Calculated properties

1. Ir4Pt4Cu3Ni3 [P1]: r²SCAN crystal density 17.09 g/cc, avg. NN distance rNN 2.572 angstrom, a-axis length 5.407 angstrom, unit-cell edge length b 5.824 angstrom, c-axis lattice parameter 7.013 angstrom, average distance from Cu to its 12 nearest neighbors 2.650 angstrom
2. Cs2MgCl4 [I4/mmm]: HSE06 mean atomic volume 32 Å^3/atom; vs expt.: Cs2MgCl4 (Pnma): volume 34.72 Å³/atom (diffraction)